Simulation summary

At the SCAN level, WC-type tantalum monoarsenide shows a volume per atom of 17 Å3/atom.

At the HSE12 level, V8Au [I4/mmm] (+1% biaxial strain in the (001) plane) shows a volume per atom of 14 Å3/atom.

According to LDA, pyrite-type ruthenium ditelluride (under an applied pressure of 3 GPa) has a volume per atom of 21 Å3/atom. In experiments on RuTe2 (Pa-3) at ambient pressure, the volume is 21.75 Å³/atom (diffraction).

At the r²SCAN level, Ni2TiSi [No. 194] shows a volume per atom of 12 Å3/atom.

According to LDA, ScAs3Se6 [No. 160] has a volume per atom of 22 Å3/atom.

At the r2SCAN+rVV10 level, Rh3Nb2Mg [No. 123] shows a volume per atom of 15 Å3/atom.

According to r²SCAN, Co2YSiSb [No. 107] has a volume per atom of 17 Å3/atom.

According to rVV10, ordered In0.5Al0.5Te [No. 8] has a volume per atom of 33 Å3/atom.